Simulation summary

With HISS, we obtain for a neutral N vacancy (site 2 of 2) in Y2ScZr3N6 (C2/m) (36-atom cell) a DOS near EF (about ±0.4 eV) of 0.199 states/eV per atom.

Calculations on a gallium substitutional on magnesium (GaMg) in MnIn3Mg2S8 (#166) (1 in 4) with DFT-HSE06 yield a DOS near EF (about ±0.4 eV) of 0.103 states/eV per atom, a spin polarization P close to the Fermi level of 99.86 %, a total magnetic moment per cell of 9 μB and a maximum spin magnetic moment on a single atom of 4.527 μB.

Calculations on a silicon substitutional on gallium (SiGa) (site 1 of 3) in Ga8CuMg2 (#65) (1 in 24) with DFT-r2SCAN yield a DOS near EF (about ±0.4 eV) of 0.345 states/eV per atom.

With DFT-PBEsol, we obtain for the neutral fluorine interstitial (F_i) in AlIn2Sb3 (#59) (24-atom cell) a DOS near EF (about ±0.4 eV) of 0.370 states/eV per atom.

With DFT (LDA), we obtain for Al6AgNiTi4 (#44) a DOS near EF (about ±0.4 eV) of 0.699 states/eV per atom.

With r2SCAN+rVV10, we obtain for a nickel substitutional on germanium (NiGe) in Hf2Ge (#140) (1 in 8) a DOS near EF (about ±0.4 eV) of 0.614 states/eV per atom.

Calculations on pyrolusite (MnO2) with DFT-PBEsol yield a DOS near EF (about ±0.4 eV) of 0.273 states/eV per atom and a maximum spin magnetic moment on a single atom of 2.136 μB. Experiment gives it an ordered moment of 2.34 μB (rutile, for Mn, neutron scattering).

With DFT-PBEsol, we obtain for Pb substituting for Ag in Ag2IrF6 (P-31m) (16.7% Pb) a DOS near EF (about ±0.4 eV) of 0.651 states/eV per atom, a spin polarization P close to the Fermi level of -33.36 %, a total magnetic moment per cell of 1.998 μB and a maximum spin magnetic moment on a single atom of 0.362 μB.

Calculations on Au23CuSi4 (#139) with r2SCAN+SOC yield a DOS near EF (about ±0.4 eV) of 0.309 states/eV per atom.

Calculations on a neutral missing selenium atom (VSe) (site 4 of 6) in MoWTaSe6 (#8) (27-atom cell) with DFT-r2SCAN yield a DOS near EF (about ±0.4 eV) of 0.366 states/eV per atom.

With DFT-r2SCAN, we obtain for a phosphorus substitutional on nitrogen (PN) (site 1 of 2) in NbHf3Sc2N6 (#12) (1 in 18) a DOS near EF (about ±0.4 eV) of 0.259 states/eV per atom.

Calculations on D022 Al3Nb with DFT-PBEsol yield a DOS near EF (about ±0.4 eV) of 0.176 states/eV per atom.

Calculations on Ta substituting for Hf in Hf4InSn (P4/mcc) (1 in 16) with r2SCAN+rVV10 yield a DOS near EF (about ±0.4 eV) of 0.584 states/eV per atom.

Calculations on L12 Ni3Pt (#221) with DFT-r2SCAN yield a DOS near EF (about ±0.4 eV) of 1.132 states/eV per atom, a spin polarization P close to the Fermi level of -72.69 % and a maximum spin magnetic moment on a single atom of 0.900 μB.

Calculations on Au (Im-3m) with SCAN yield a DOS near EF (about ±0.4 eV) of 0.275 states/eV per atom.

With DFT-r2SCAN, we obtain for Ca10PbSb5 (Amm2) (middle pair) (remark: doubtful: the average over energy may be far from the value at the Fermi level itself, and can even change the other way) a DOS near EF (about ±0.4 eV) of 0.211 states/eV per atom.

With DFT-HSE06, we obtain for Ti2CrTa3C6 (C2/m) a DOS near EF (about ±0.4 eV) of 0.195 states/eV per atom, a spin polarization P close to the Fermi level of -7.07 % and a maximum spin magnetic moment on a single atom of 2.403 μB.

Calculations on RhMnSb (#216) with LAK yield a DOS near EF (about ±0.4 eV) of 0.567 states/eV per atom, a spin polarization P close to the Fermi level of 9.05 % and a maximum spin magnetic moment on a single atom of 4.066 μB.

Calculations on Ag substituting for Au (site 3 of 4) in Au4Ga3Sb3 (P3m1) (1 in 12) with r2SCAN+SOC yield a DOS near EF (about ±0.4 eV) of 0.352 states/eV per atom.

With HSEsol, we obtain for a neutral missing palladium atom (VPd) (site 2 of 7) in Pd7Pt5 (#8) (36-atom cell) a DOS near EF (about ±0.4 eV) of 1.153 states/eV per atom.

Calculations on SrAg2BiF8 (P-1) with DFT-r2SCAN (remark: doubtful: the average over energy may be far from the value at the Fermi level itself, and can even change the other way) yield a DOS near EF (about ±0.4 eV) of 0.487 states/eV per atom.

With GFN1-xTB (tight binding), we obtain for WMoNb2Se8 (#6) (remark: doubtful: it relaxed to a cell whose proportions differ from the given one's by over 8%) a DOS near EF (about ±0.4 eV) of 0.581 states/eV per atom and a mixing energy relative to NbMoSe4 and NbWSe4 in the R3m structure of -1.027 meV per atom.

With rVV10, we obtain for VHf4S8Se2 (#8) a DOS near EF (about ±0.4 eV) of 0.293 states/eV per atom, a spin polarization P close to the Fermi level of 71.69 % and a maximum spin magnetic moment on a single atom of 1.083 μB.

Calculations on Al3AuY3Si2 (#157) with DFT-PBEsol yield a DOS near EF (about ±0.4 eV) of 0.453 states/eV per atom.

With DFT-PBEsol, we obtain for a gallium substitutional on cobalt (GaCo) (6-fold site) in Co7Zr4Ge6 (#229) (1 in 14) a DOS near EF (about ±0.4 eV) of 0.667 states/eV per atom.

With OFR2, we obtain for TaSn2S4Se2 (C2/m) a DOS near EF (about ±0.4 eV) of 0.264 states/eV per atom.

Calculations on neutral tantalum on the niobium site (TaNb) (site 2 of 3) in Nb6Ta (#139) (35-atom cell) with r2SCAN+SOC yield a DOS near EF (about ±0.4 eV) of 1.362 states/eV per atom.

Calculations on a neutral missing germanium atom (VGe) (next to 3 Co and 7 Ni) in NiCoGe (#26) (24-atom cell) with DFT-HSE06 yield a DOS near EF (about ±0.4 eV) of 0.261 states/eV per atom, a spin polarization P close to the Fermi level of 2.56 %, a total magnetic moment per cell of 14.5 μB and a maximum spin magnetic moment on a single atom of 1.843 μB.

Calculations on Si substituting for Al (next to 9 Al and 3 Co) in CoCu2Al2 (R3m) (1 in 14) with N12 yield a DOS near EF (about ±0.4 eV) of 0.643 states/eV per atom, a spin polarization P close to the Fermi level of -23.48 % and a maximum spin magnetic moment on a single atom of 0.815 μB.

Calculations on a neutral Ba vacancy (site 1 of 2) in Ba3LaSn2O9 (P-3m1) (30-atom cell) with optB88-vdW yield a DOS near EF (about ±0.4 eV) of 0.812 states/eV per atom.

Calculations on Ag substituting for Ti in TiAl2 (I41/amd) (1 in 8) with DFT-PBEsol yield a DOS near EF (about ±0.4 eV) of 0.458 states/eV per atom.

With r2SCAN+SOC, we obtain for V8Ti3Zr (#156) a DOS near EF (about ±0.4 eV) of 1.799 states/eV per atom.